Calculated properties

Compound, Space group, Method, Remark, ΔH_f [eV per atom], expt.
Pb2AuI7, P-1, r2SCAN, -, -0.66, -
Co4NiIn5, P4/mmm, PBEsol, -, 0.06, -
Zr12Ag2ZnGa, Fm-3, BLYP, doubtful: it includes the strain energy of another functional's geometry, -0.13, -
TiCuAg3Al, Amm2, PBEsol, -, -0.09, -
YScO2, R-3m, r2SCAN, -, -3.18, -
TaNb2WMo4, P2/m, r2SCAN, -, -0.09, -
Ca2Cu2Ga, Immm, PBEsol, -, -0.28, -
LaRhSi2, P21/m, r2SCAN+SOC, doubtful: it includes the strain energy of another functional's geometry, -0.98, -
Ag10Zn2AsP, I4/mmm, PET-OMat-S (machine-learned potential), -, 0.06, -
Ga6Al2P5Sb3, R3m, PET-OMAD-S (machine-learned potential), -, -0.23, -
Ti4MnRh3, P4/mmm, r2SCAN, -, -0.68, -
MgZn2V2O8, C2/m, RPA@r2SCAN, -, -2.28, -
Ba3SrPt4Te4, C2/m, r2SCAN, -, -1.28, -
Ba3Ca3AsP5, R3, optB88-vdW, doubtful: it includes the strain energy of another functional's geometry, -1.18, -
Mn5Cr3Co4Ge4, P-43m, LDA, doubtful: it includes the strain energy of another functional's geometry, -0.11, -
PdTa2Te6, C2/m, optPBE-vdW, doubtful: it includes the strain energy of another functional's geometry, -0.30, -
GeS2, Fdd2, r2SCAN, -, -0.43, "GeS2 (P21/c): formation enthalpy = -125 kJ/mol (at 298 K, by fluorine bomb calorimetry)"
TaRhCu3Ni, R3m, PBEsol, -, -0.17, -
ScPtIn2, I4/mmm, PBEsol, -, -0.63, -
RbSr2TaO5, Immm, r2SCAN, -, -2.99, -
Ti2NbCN2, I4mm, HSE06, doubtful: it includes the strain energy of another functional's geometry, -1.36, -
LaCuHf2N4, Cmcm, PET-OMAD-S (machine-learned potential), -, -1.37, -
TaWMo3, Cm, PBEsol, -, -0.08, -
InGa2Al2P5, I-4m2, MACE-MPA-0 (machine-learned potential), -, -0.46, -
ZrPd2Sb, P63/mmc, HSE06, doubtful: it includes the strain energy of another functional's geometry, -0.89, -
Hf5TaW2C8, P2/m, PBEsol, -, -0.73, -
Au5Ag6Sn, Immm, PBEsol, -, -0.07, -
ThSe, Pm-3m, PET-MAD-S 1.6 (machine-learned potential), -, -1.59, -
SrSc2S3O, Cmc21, r2SCAN, -, -2.55, -
LiTaO2, P63/mmc, HSE06, doubtful: it includes the strain energy of another functional's geometry, -2.50, -
PtVMoSe6, Cm, r2SCAN+rVV10+SOC, -, -0.59, -
Ti2N2S, Cmc21, optB88-vdW, doubtful: it includes the strain energy of another functional's geometry, -1.48, -